Computed values

hexagonal Li5NSe (P-6m2) by r²SCAN+rVV10 => formation energy per atom -0.7 eV per atom
tetragonal CsNaS (P4/nmm) by HSE06 hybrid DFT => theoretical bandgap 3.5 eV
monoclinic Zn3H2Cl4 (C2) by r2SCAN meta-GGA => D_calc 2.92 g/cc, decomposition energy (negative if stable) 37 meV/atom, cohesive energy (E_coh) 2.47 eV per atom
CsCoO2 (Cmce), transition: Néel by r²SCAN linear response, mean field => mean-field Néel temperature T_N from linear-response theory 1079 K
monoclinic Li2CrO3 (C2/m), double counting: following, kelvin: 600 by PBEsol+DMFT at 600 K, paramagnetic => paramagnetic bandgap E_g calculated with DMFT 0.0 eV, DMFT mass renormalization 5.5, DMFT electronic specific heat coefficient per formula unit 33.5 mJ/(mol K²), maximum persistent local magnetic moment along one axis in the paramagnetic state (DMFT) 1.9 μB, largest equal-time local moment ⟨m_z²⟩^(1/2) from dynamical mean-field theory (DMFT) 2.31 μB
monoclinic Zr9O (C2/m) by GGA-PBEsol => formation energy per atom -0.6 eV per atom
rhombohedral K3GaF4 (R3m) by r²SCAN+rVV10 => D_calc 2.97 g/cc, cohesive energy (E_coh) 3.84 eV per atom
cubic MnFeCoNi (F-43m) by GGA-PBE => net spin moment 2.2 μ_B/atom; vs lab value: MnFeCoNi (fcc, Fm-3m): saturation moment per atom = 0.19 μB (as-cast, not at 0 K)
cubic NiGa (P213) by GGA-PBE => V/N 13 Å³/atom; vs lab value: NiGa (Pm-3m): volume = 12.09 Å³/atom (diffraction)
Ni2PdO3 (P-3m1) by r²SCAN linear response => magnon bandwidth from linear-response theory 314 meV, Weiss temperature from linear-response exchange parameters -645 K, spin-wave speed c from linear-response exchange parameters 86.6 km/s
orthorhombic NaLiTa2O6 (Pmn21) by r2SCAN meta-GGA => net spin moment 0.0 μ_B/atom
FrCs4AgBi2 (R-3m) by r²SCAN+rVV10 => theoretical E_g^dir 1.23 eV
tetragonal KLi3S2 (P4/nmm), gap: HSE06, wavelength: 589, thickness: 500 by r²SCAN+rVV10 with independent particles and HSE06's gap, where absorption reaches 1 per μm (remark: by direct transitions alone, 0.20 eV above the indirect gap) => E(α = 1 μm⁻¹) 4.70 eV
rhombohedral Li5MgZnN3 (R3m) by r2SCAN meta-GGA => formation energy per atom -0.5 eV per atom
orthorhombic Pb2GeSiO6 (Pmn21) by r2SCAN meta-GGA => formation energy per atom -2.0 eV per atom
monoclinic K2Ti2O5 (C2/m) by HSE06 hybrid DFT => theoretical E_g^dir 5.20 eV, D_calc 2.99 g/cc, decomposition energy (negative if stable) -15 meV/atom
TlSe-type KInS2 by HSE06 hybrid DFT => theoretical E_g^dir 3.26 eV
ThSi2 (I41/amd) by r2SCAN meta-GGA => D_calc 7.77 g/cc, decomposition energy (negative if stable) 14 meV/atom, cohesive energy (E_coh) 5.71 eV per atom, DOS at E_F 0.68 per eV per atom; vs lab value: density = 7.96 g/cm³ (α)
cubic CrAl (Pm-3m) by r2SCAN meta-GGA => G 64 GPa, tensile modulus 160 GPa
ScCuGe (P-6m2) by r2SCAN meta-GGA => G 76 GPa, tensile modulus 186 GPa
orthorhombic BaFe2O2S2 (Fmmm) by r2SCAN meta-GGA => highest magnetic moment on any atom 3.26 μB, saturation magnetisation μ_0M_s 0.00 T, energy of the lowest non-ferromagnetic order relative to the ferromagnetic state -487 meV per magnetic atom
Cs2LiAcBr6 (Fm-3m) by HSE06 hybrid DFT => theoretical bandgap 5.5 eV
monoclinic CoVO3F (Pc) by r²SCAN+U => min(donor d weight at VB edge, acceptor d weight at CB edge) 65 %
orthorhombic ZrNb2Si6 (C222) by GGA-PBE => formation energy per atom -0.6 eV per atom